## ordered Sc₀.₈Ga₀.₂N [C2/m]
PBE results
calculated bandgap: 0.45 eV

## Y₂SSe₂ [P-6m2], +1% biaxial strain in the (0001) plane
PBEsol results
calculated bandgap: 0.80 eV

## Sn₂HfZrO₆ [P4/mmm]
HSE06@PBE results
calculated bandgap: 2.74 eV

## MgZn₇S₆Se₂ [P3m1]
HSE06 results
calculated bandgap: 2.76 eV

## ordered Cd₀.₂Zn₀.₈S [R3m]
LDA results
calculated bandgap: 1.39 eV
experimental value: Cd0.2Zn0.8S (alloy, F-43m): band gap 3.25 eV (film, 190 nm, optical absorption)

## hexagonal La₂O₂S, +1.5% biaxial strain in the (0001) plane
LDA (VWN) results
calculated bandgap: 2.88 eV

## FeSbO₄ [Cmmm], +1.2% uniaxial strain along [010]
rSCAN results
calculated bandgap: 1.40 eV

## InGaS2, sheet, +3% uniaxial strain in its plane, at right angles to a shortest lattice vector, other dimensions held
PBE0@PBE results
calculated bandgap: 3.21 eV

## SnHfO₃ [I4/m], on the lattice of GeHfO3
PBEsol results
calculated bandgap: 1.36 eV

## MnSnCl6 [R3], +2% biaxial strain in the (0001) plane
HSE06 results
calculated bandgap: 3.17 eV

## NaLiMg₂F₆ [Amm2]
PBEsol+D3 results
calculated bandgap: 6.85 eV

## LaCeBr₆ [P-6], +3% uniaxial strain along [0001]
HSE06 results
calculated bandgap: 4.02 eV

## Ti₂N₂O [Cmc2₁], -4.5% uniaxial strain along [100]
HSEsol results
calculated bandgap: 3.07 eV

## ZrSnS2Se2 [P3m1], +2% uniaxial strain along [1-100]
HSE06@PBE results
calculated bandgap: 1.27 eV

## Cd₃Zn₃S₅Se [Pmm2], at 8 GPa
r2SCAN results
calculated bandgap: 0.00 eV

## In₂Sc₅AlN₈ [P3m1], on the lattice of In2Ga5AlN8
PBE results
calculated bandgap: 1.66 eV

## Al₆As₅Sb [P3m1]
HSE06@PBE results
calculated bandgap: 1.22 eV

## ScAlO3 [R3c]
r2SCAN results
calculated bandgap: 5.26 eV

## ZrPtS₄ [P2/m], -3% biaxial strain in the (100) plane
PBE0@PBE results
calculated bandgap: 1.57 eV

## BaSe3 [P-421m], +1.5% biaxial strain in the (001) plane
HSE06@PBE results
calculated bandgap: 1.80 eV
experimental value: unstrained BaSe3 (P-421m): band gap 1.6 eV (powder, optical absorption edge)

## CdCl₂ [R-3m]
GW (G0W0@PBE) results
calculated bandgap: 5.33 eV
experimental value: band gap 6.4 eV (single crystal, near-normal-incidence reflectance)

## ordered Ta₀.₂₅Nb₀.₇₅Bi [Pmm2]
PBE results
calculated bandgap: 0.00 eV

## B₂NP [R3m]
LDA results
calculated bandgap: 0.23 eV

## ordered Sc₀.₆Ga₀.₄N [I4/mmm], +3% biaxial strain in the (100) plane
vdW-DF results
calculated bandgap: 0.25 eV

## ordered CdSe₀.₅Te₀.₅ [P-4m2]
PBE results
calculated bandgap: 0.42 eV

## SnSe₂, two-dimensional (2D) nanosheet, on the lattice of WSe2
PBE results
calculated bandgap: 0.00 eV

## TaTi₂C₂Si [P-6m2], +1.6% uniaxial strain along [11-20]
AM05 results
calculated bandgap: 0.00 eV

## Cd₅HgS₂Se₄ [P3m1]
PBEsol results
remark: doubtful: the gap is so narrow that the bands may be crossed or inverted
calculated bandgap: 0.10 eV

## GaAlO₃ [R3c], +0.75% biaxial strain in the (0001) plane
PBEsol results
calculated bandgap: 3.75 eV
experimental value: GaAlO3 (alloy, R-3c): band gap 6.45 eV (film, XPS energy-loss onset)

## BaPbW₂O₈ [I-4]
PBE results
calculated bandgap: 3.61 eV

## HfNbN₂ [P4/mmm]
LDA (VWN) results
calculated bandgap: 0.00 eV

## Ca₂ZrTiO₆ [Fm-3m]
rSCAN results
calculated bandgap: 2.95 eV